Simulation summary

r2SCAN predicts that BaLaNO (R3m) has a cell volume per atom of 19.9 Å^3/atom. PET-OMat-S (machine-learned potential) predicts that Ru2Rh4In5Ga (I4mm) has a cell volume per atom of 16.5 Å^3/atom. optB88-vdW predicts that TiWAl (I4mm) has a cell volume per atom of 15.9 Å^3/atom. PET-OMat-S (machine-learned potential) predicts that Al2NP (Pmc21) (-2% biaxial strain in the (010) plane) has a cell volume per atom of 14.6 Å^3/atom. PET-OMat-S (machine-learned potential) gives CuIn3P2S2 (P-4m2) a cell volume per atom of 24.0 Å^3/atom. PBEsol predicts that C15 TaV2 (-1% uniaxial strain along [110]) has a cell volume per atom of 14.6 Å^3/atom. In the lab, unstrained TaV2 (Fd-3m) shows a volume of 15.29 Å³/atom (diffraction). LDA predicts that ScZrAl4 (F-43m) has a cell volume per atom of 17.0 Å^3/atom. r2SCAN+SOC gives Al2In2PAsSb2 (Cm) (-1% uniaxial strain along [100]) a cell volume per atom of 27.9 Å^3/atom.